{"formula": "HfZrBr2Cl6", "sg": "P1", "xc": "PBE+D3(BJ)", "energy of mixing from HfZrCl8 and HfZrBr8 in the P2 structure [meV/atom]": 1.228}
{"formula": "Zn2Ca3SrN4", "sg": "Amm2, No. 38", "xc": "PW91", "remark": "doubtful: it includes the strain energy of another functional's geometry", "formation energy [eV/atom]": -0.67}
{"formula": "NbTa2Ge6", "sg": "C222, No. 21", "xc": "r²SCAN+rVV10", "remark": "doubtful: it includes the strain energy of another functional's geometry", "formation energy [eV/atom]": -0.27}
{"formula": "ordered Hf0.6Zr0.4N", "sg": "C2/m, No. 12", "case": "O_N center (next to 6 Hf), 1 in 15", "xc": "DFT-PBE", "density of states within about 0.4 eV of the Fermi level [states/eV per atom]": 0.322}
{"formula": "SrCaO2", "sg": "P-6m2", "case": "(11-20) surface, 6.8 Å film", "xc": "PBE+D3(BJ)", "ionization energy [eV]": 2.17}
{"formula": "inverse spinel Mg2SnO4", "sg": "Imma", "case": "Ga substituting for Sn, 1 in 4", "xc": "DFT-PBE", "net spin moment of the cell [μB]": 1, "largest spin moment on one atom [μB]": 0.160}
{"formula": "Al5P2As3", "sg": "I-4m2", "case": "(100) surface, 7.9 Å film", "xc": "DFT-PBEsol", "ionization energy [eV]": 5.46}
{"formula": "Co4SiGe3", "sg": "R3", "case": "Bi substituting for Si, 1 in 4", "xc": "DFT-PBE", "substitution energy [eV]": 3.18}
{"formula": "γ-GaSe", "sg": "R3m", "case": "sheet, 3 layers", "xc": "HSE06@PBE", "remark": "doubtful", "ionization energy [eV]": 5.68, "measured": "GaSe (P-6m2): ionisation energy = 5.4 eV (ultraviolet photoemission in ultrahigh vacuum)"}
{"formula": "TiZrPb2O6", "sg": "Cm, No. 8", "case": "neutral V_Pb center (site 1 of 2), 30-atom cell, from the pure elements", "xc": "SevenNet-l3i5+D3(BJ) (machine-learned potential)", "formation energy [eV]": 4.04}
{"formula": "Al4Ba", "sg": "I4/mmm, No. 139", "case": "Zn_Al center (5-fold site), 1 in 20", "xc": "PET-MAD-S 1.6 (machine-learned potential)", "substitution energy [eV]": -0.10}
{"formula": "ScGe2SbTe5", "sg": "P3m1, No. 156", "case": "neutral Te_Sb center, 36-atom cell", "xc": "HSEsol", "remark": "doubtful: the step to a band edge, which was taken from another method's bands, may not hold here", "calculated gap between filled and empty levels [eV]": 0.000}
{"formula": "TiSSe", "sg": "P3m1, No. 156", "case": "Cl_Se center (site 3 of 3), 1 in 12", "xc": "optB88-vdW", "density of states within about 0.4 eV of the Fermi level [states/eV per atom]": 0.306}
{"formula": "AlKF4 (100)", "sg": "I-4m2, No. 119", "case": "11.0 Å film", "xc": "PBE+D3(BJ)", "calculated band gap [eV]": 6.31}
{"formula": "MoTiTe4", "sg": "P-6m2, No. 187", "case": "Sb_Te center (next to 3 Mo), under +1.5% of biaxial strain in the (0001) plane, 6.25% Sb", "xc": "rev-vdW-DF2", "lattice constant a [Å]": 3.691, "lattice constant c [Å]": 13.48, "mean distance from the doped site to its 3 nearest neighbours [Å]": 2.774, "change in volume per atom [%]": -0.951}
{"formula": "SnVS3Se", "sg": "Cm, No. 8", "case": "2D sheet, 1 layer", "xc": "PBE+D3(BJ)", "mean distance to the nearest neighbour [Å]": 2.426, "height between the outermost atoms [Å]": 3.079, "lattice constant a [Å]": 3.411, "lattice constant b [Å]": 6.386}
{"formula": "V2CN (110)", "sg": "P4/mmm, No. 123", "case": "6.2 Å film", "xc": "DFT (LDA)", "surface energy [J/m2]": 1.74}
{"formula": "PtSeS", "case": "2D sheet", "xc": "DFT-PBEsol", "remark": "doubtful: the cell and its end members may not have kept one structure", "energy of mixing from PtS2 and PtSe2 as such sheets [meV/atom]": 2.984}
{"formula": "face-centered cubic Co (111)", "case": "10.1 Å film", "xc": "RPBE", "net magnetic moment [μB/atom]": 1.71}
{"formula": "SnSi2Ge3 (010)", "sg": "Imm2, No. 44", "case": "12.1 Å film, hydrogen-capped", "xc": "DFT-PBEsol", "ionization energy [eV]": 4.17}
{"formula": "ordered Zr0.5Ti0.5Ge", "sg": "Pmma, No. 51", "case": "neutral Ge_Zr center, 32-atom cell, from the pure elements", "xc": "DFT-PBEsol", "formation energy [eV]": 2.24}
{"formula": "NbTi2Hf2N5", "sg": "Imm2, No. 44", "case": "neutral Hf_Nb center, 50-atom cell, from the pure elements", "xc": "PET-OMat-S (machine-learned potential)", "formation energy [eV]": -1.83}
{"formula": "MgCdZn2S4", "sg": "P3m1", "case": "(11-20) surface, 7.8 Å film", "xc": "DFT (r2SCAN)", "remark": "doubtful: it includes the strain energy of another functional's geometry", "surface energy [J/m2]": 0.48}
{"formula": "ordered InSe0.5S0.5", "sg": "R3m, No. 160", "case": "2D sheet, 2 layers", "xc": "HSE06@PBE", "remark": "doubtful", "electron affinity [eV]": 4.65}